First-principles data

Within PBE+D2, the (110) surface of B2 TiZn (Pm-3m) (13.2 Å film) is found to have an electron work function of 4.54 eV.
Within PBEsol, a (010)-oriented surface of TiWAl4 (#38) (7.6 Å thin film) is found to have a mean nearest-neighbor separation of 2.670 Å, a film thickness (nucleus to nucleus) of 6.145 Å and a smallest interatomic separation of 2.546 Å.
Within PBEsol, a (010)-oriented surface of Sr2HfZrN4 (#12) (5.0 Å thin film) is found to have an ionization potential (IP) of 2.67 eV.
An atomically thin sheet of BN (#42) (2 ML) was studied in HSE03, where its conduction band minimum below the vacuum level equals 1.22 eV. Experimentally, BN (cubic, F-43m) has an electron affinity of -0.3 eV.
Neutral V_S in a sheet of Al2SeS (36-atom simulation cell) was studied in PBEsol, where its ionization potential (IP) equals 5.63 eV.
A (100)-oriented surface of AgAuTe (#63) (6.6 Å thin film) was studied in PBEsol+D3(BJ), where its ionization potential (IP) equals 4.85 eV.
MgNi2O4 (I41/a) was studied in rSCAN, where its net magnetic moment μ equals 0.29 Bohr magnetons per atom.
TaTe4 (P4/mcc) was studied in r2SCAN, where its atomic volume equals 30.3 A^3/atom. Measurements on TaTe4 (P4cc) find a volume of 28.89 Å³/atom (diffraction).
The (100) surface of HfZrCu (I4mm) (7.9 Å film) was studied in PBEsol, where its mean nearest-neighbor separation equals 2.741 Å, its film thickness (nucleus to nucleus) equals 6.278 Å and its smallest interatomic separation equals 2.658 Å.
Within PBE+D3(BJ), HfPt3Se8 (#10) is found to have a density of states N(E) averaged over approximately EF ± 0.4 eV of 0.207 states/eV per atom.
Within LDA, a (010)-oriented surface of M'-type YTaO4 (5.5 Å thin film) (remark: doubtful: it includes the strain energy of another functional's geometry) is found to have an E_surf of 0.97 J m-2.
LuLaTe6 (#38) was studied in PET-MAD-S 1.6 (machine-learned potential) (remark: doubtful: it includes the strain energy of another functional's geometry), where its enthalpy of formation equals -1.07 eV/atom.
A (111)-oriented surface of L12 MnZn3 (#221) (4.4 Å thin film) was studied in PBE (remark: not the ground state), where its density of states N(E) averaged over approximately EF ± 0.2 eV equals 0.552 states/eV per atom and its maximum spin magnetic moment on a single atom equals 3.402 μB.
Within revPBE, a (10-10)-oriented surface of GaN (5.6 Å thin film) is found to have an ionization potential (IP) of 5.48 eV. Experimentally, GaN (P63mc) has an ionisation energy of 7.5 eV (p-type; sum of electron affinity and band gap).
BaSrTi2O6 (Fm-3m) was studied in PBE, where its mean high-frequency relative permittivity equals 6.561, its mean long-wavelength refractive index equals 2.561 and its refractive index difference ne − no equals 0.000. Experiment gives Ba0.5Sr0.5TiO3 (alloy, Pm-3m) an electronic permittivity of 5.43 (298 K, square of refractive index, film deposited at 25% OMR, refractive index squared) and a refractive index of 2.37 (film, at 600 nm, 298 K).
Within r2SCAN, MgGeBr6 (#146) (remark: doubtful) is found to have a directional harmonic mean hole mass ⟨1/mh*⟩⁻¹ of 1.509 m_0.
Within PBEsol, In2SeS (#31) is found to have an atomic volume of 24.4 A^3/atom.
Within HSEsol, a (001)-oriented surface of galena (PbS) (6.0 Å thin film) is found to have a theoretical minimum direct energy gap of 2.237 eV. In experiments on bulk PbS (rocksalt, Fm-3m), the smallest direct gap is 0.41 eV (300 K, direct).
Within r2SCAN, neutral Si_Ge (next to 1 Ge, 4 Si and 5 W) in WGeSi (#42) (27-atom simulation cell) is found to have a density of states N(E) averaged over approximately EF ± 0.4 eV of 0.160 states/eV per atom.
A (001)-oriented surface of SnGeO4 (#88) (5.4 Å thin film) was studied in HSE06@PBE, where its conduction band minimum below the vacuum level equals 6.00 eV.
NbAs2 (#12) was studied in PET-OMAD-S+D3(BJ) (machine-learned potential), where its enthalpy of formation equals -0.61 eV/atom.
A neutral Ti vacancy in HfTiSi4 (Amm2) (30-atom cell, from the pure elements) was studied in PBE, where its E_f equals 2.66 eV.
The (10-10) surface of Li3N (P6/mmm) (12.5 Å film) was studied in PBE+D3, where its theoretical band gap equals 0.93 eV. As measured, bulk Li3N (hexagonal alpha-Li3N, P6/mmm) has a band gap of 2.18 eV (single crystal, optical measurement).
As_Si (site 2 of 2) in Ge5Si (#156) (1/6 substitution) was studied in MS2 (remark: doubtful: it includes the strain energy of another functional's geometry), where its substitution energy E_sub equals 0.45 eV.
A (001)-oriented surface of Ti2GeSi3 (#13) (4.3 Å thin film) was studied in PBE, where its electron work function equals 3.94 eV.
Within PBE, a (11-20)-oriented surface of TaNbC2 (#187) (3.7 Å thin film) is found to have an electron work function of 3.93 eV.
In2Ga2SSe3 (#156) was studied in PBE+D3(BJ), where its C13 equals 12.48 GPa, its C33 equals 35.19 GPa and its C44 equals 10.41 GPa.
Mg6P2SbAs (#12) was studied in r2SCAN (remark: doubtful: it includes the strain energy of another functional's geometry), where its formation energy referenced to the Cmme phases of Mg3PAs and Mg3PSb equals -2.146 meV atom⁻¹.
Within PBE+D3(BJ), a sheet of GaTe (R3m) (4 layers) (remark: doubtful) is found to have a conduction band minimum below the vacuum level of 4.19 eV.
Within r2SCAN, B6P5N (#8) is found to have an a of 5.377 Å, a b of 9.321 Å, a lattice parameter c of 5.372 Å and a β angle of the conventional unit cell of 109.2 deg.
Within revPBE, neutral Cd_i in inverse spinel Cd2SnO4 (#74) (28-atom simulation cell) (remark: doubtful) is found to have a M_tot per cell of 0.000 μB.
Within PET-OMat-S+D3(BJ) (machine-learned potential), neutral Ga_Se (site 4 of 4) in Ga2SeS (#156) (48-atom cell, μi = μi(pure element)) is found to have an E_f of 3.03 eV.